At the PBEsol level, a (010)-oriented C54 TiSi2 surface (d_slab = 6.1 Å) shows a work function Φ of 4.74 eV. As measured, TiSi2 (Fddd) has a work function of 4.1 eV. At the r2SCAN level, a (110)-oriented CaF2-type CoSi2 surface (d_slab = 9.4 Å) shows a work function Φ of 4.97 eV. Measurements on CoSi2 (Fm-3m) find a work function of 4.77 eV (photoemission in ultrahigh vacuum). According to PBE+rVV10L, a (001)-oriented B20 RuGe surface (P213, #198) (d_slab = 9.8 Å) has a work function Φ of 4.65 eV. According to PBEsol, a (110)-oriented CsCl-type NiAl surface (d_slab = 12.3 Å) has a work function Φ of 4.85 eV. Experimentally, the (110) surface of NiAl (Pm-3m) has a work function of 4.8 eV (single crystal, (110) face). At the r²SCAN+SOC level, a (10-11)-oriented film of ThCu2 (~10 Å thick, outermost Cu replaced by Al) shows a work function Φ of 3.43 eV. At the PBEsol level, a (10-10)-oriented film of ZrN (~8 Å thick) shows a work function Φ of 3.43 eV. At the PBEsol level, the (110) surface of eta-AuSn4 (Ccce) (5.7 Å film) shows a work function Φ of 4.31 eV. According to PBE+D3(BJ), a sheet of W2ReS6 (Cm) (2 layers) has a work function Φ of 4.02 eV. At the PBE level, a (100)-oriented NbAsP surface (C2/m, #12) (d_slab = 4.0 Å) shows a work function Φ of 4.36 eV. According to PBEsol, a (010)-oriented NbW3Ti2C6 surface (C2/m, #12) (d_slab = 9.2 Å) has a work function Φ of 4.39 eV. At the PBE level, a (100)-oriented film of TiSi (~10 Å thick, outermost Si replaced by C) shows a work function Φ of 2.92 eV. According to LDA, a (100)-oriented NaFeAs surface (P4/nmm, #129) (d_slab = 5.8 Å) (remark: doubtful) has a work function Φ of 3.39 eV. In the lab, NaFeAs (P4/nmm) shows a work function of 2.45 eV (on the (001) face, by laser photoemission, on a cleaved crystal). At the RPBE level, a (001)-oriented AgAl surface (I41/amd, #141) (d_slab = 12.5 Å) shows a work function Φ of 4.38 eV. According to PBEsol, a (0001)-oriented NiSi2 surface (P-3m1, #164) (d_slab = 10.6 Å) has a work function Φ of 5.42 eV. In the lab, NiSi2 (Fm-3m) shows a work function of 5.03 eV. At the PBEsol level, a (100)-oriented Y2Pd2Pb surface (P4/mbm, #127) (d_slab = 7.7 Å) shows a work function Φ of 3.28 eV. At the PBEsol level, the (100) surface of Ti2W3 (C2/m) (19.3 Å film) shows a work function Φ of 4.41 eV. According to PBE, a (110)-oriented Zr2TiN3 surface (I4/mmm, #139) (d_slab = 6.8 Å) has a work function Φ of 2.42 eV. At the LDA level, the (010) surface of IrPtSi2 (Pmc21) (18.1 Å film) shows a work function Φ of 4.79 eV. According to PBE, the (100) surface of Ti6CN5 (C2/m) (9.0 Å film) has a work function Φ of 3.06 eV. According to PBEsol, a (111) film of Ru (about 13 Å thick, with Pd for the outermost Ru) has a work function Φ of 5.03 eV. At the LDA level, the (010) surface of Ni3In2Sb2 (Cm) (10.2 Å film) shows a work function Φ of 4.67 eV. At the r2SCAN level, the (11-20) surface of WC-type MoN (P-6m2) (4.3 Å film) shows a work function Φ of 4.06 eV. Experimentally, MoN (phase not stated) has a work function of 5.33 eV (capacitor top electrode material). According to PBE, a (110)-oriented TiNbSi4 surface (F222, #22) (d_slab = 4.1 Å) has a work function Φ of 4.28 eV. According to rev-vdW-DF2, a (001)-oriented MnAs surface (Pnma, #62) (d_slab = 11.9 Å) has a work function Φ of 4.90 eV. According to PBEsol, a (100)-oriented CoPtNi surface (P4/nmm, #129) (d_slab = 3.9 Å) has a work function Φ of 4.82 eV. At the PBE level, a (11-20)-oriented AlB2 surface (P6/mmm, #191) (d_slab = 7.5 Å) shows a work function Φ of 4.78 eV. At the PBE level, the (10-10) surface of MgAu2Al (P63/mmc) (7.6 Å film) shows a work function Φ of 4.34 eV. At the PBEsol level, a (001)-oriented RuNiSi2 surface (P21, #4) (d_slab = 13.7 Å) shows a work function Φ of 4.43 eV. According to WC, a (110)-oriented rock salt LuS surface (d_slab = 7.5 Å) has a work function Φ of 2.76 eV. According to WC, arsenic substituting for sulfur (4-fold site) in a sheet of SrBiS2F (As doping level: 12.5%) (remark: doubtful) has a work function Φ of 5.30 eV. At the LDA level, the (110) surface of Co2GaAl (P4/mmm) (8.0 Å film) shows a work function Φ of 4.95 eV. At the vdW-DF-cx level, a (100)-oriented NbCrN surface (P4/nmm, #129) (d_slab = 7.5 Å) (remark: doubtful: the cells may be in different spin or electronic states, so their differences needn't come from the stated change) shows a work function Φ of 3.67 eV.